Simulation summary

Measurements on unstrained AgCl (Fm-3m) find a smallest direct gap of 5.15 eV (single crystal, direct transition at zone centre).
Q: What does GW (G₀W₀@PBE) give for NaCl-type AgCl ((111) in-plane biaxial strain of +2.4%, no out-of-plane cell relaxation)?
A: The theoretical smallest direct gap is 4.588 eV.

Q: What does SCAN give for ScInGaN3 (P3m1) (-0.8% biaxial strain in the (10-10) plane)?
A: The volume is 11.0 Å³/atom.

Task: estimate the DFT (PBEsol) result for a freestanding sheet of WMoS4.
Answer: mean electron effective mass 0.42 m_e

Task: estimate the DFT (PBE) result for Ti3Ta3C4Si2 (P3m1) (-1.6% biaxial strain in the (0001) plane).
Answer: density of states within about 0.4 eV of the Fermi level 0.351 states/eV per atom, energy relative to the unstrained cell 6.087 meV/atom and mean in-plane stress, positive in tension -4.801 GPa

Task: estimate the r2SCAN meta-GGA result for infinite-layer CaCuO2 ((001) in-plane biaxial strain of +3.6%, no out-of-plane cell relaxation).
Answer: density of states within about 0.2 eV of the Fermi level 0.187 states/eV per atom and mean Fermi velocity 6.430 10⁵ m/s

Task: estimate the DFT (PBEsol) result for KLaHf2O6 (Amm2) (external pressure of 8 GPa).
Answer: theoretical smallest direct gap 3.611 eV

Experiment gives AlAs (zincblende, F-43m) a density of 3.717 g/cm³ (300 K).
Q: What does DFT (PBE) give for wurtzite AlAs (P6_3mc)?
A: The density is 3.591 g/cm³, the mean distance to the nearest neighbour is 2.480 Å, the lattice constant a is 4.045 Å, the lattice constant c is 6.650 Å and the mean distance from the As site to its 4 nearest neighbours is 2.483 Å.

Q: What does HSE06@PBE give for Cd2Zn2S3Se (P3m1) (-3% biaxial strain in the (0001) plane)?
A: The theoretical smallest direct gap is 1.513 eV.

Q: What does optB86b-vdW+U give for WMoO6 (Imma) (remark: doubtful)?
A: The mean electron effective mass is 0.25 m_e.

Q: What does DFT (PBEsol) give for ZnSnS2 (P4mm)?
A: The mean Fermi velocity is 4.383 10⁵ m/s.

In experiments on unstrained BN (hexagonal, AA' stacking, P63/mmc), the highest zone-centre phonon is 1366 cm⁻¹ (Raman spectroscopy).
Q: What does rev-vdW-DF2 give for BN (P-6m2) ((0001) in-plane biaxial strain of +4.5%, no out-of-plane cell relaxation) (remark: without LO-TO splitting)?
A: The highest zone-center phonon frequency is 1113 cm-1.

When unstrained ZrN (Fm-3m) is measured, the volume is 11.99 Å³/atom (diffraction).
Q: What does DFT (PBE) give for rocksalt ZrN (uniaxial strain ∥ [001]: -1.6%)?
A: The volume is 12.0 Å³/atom.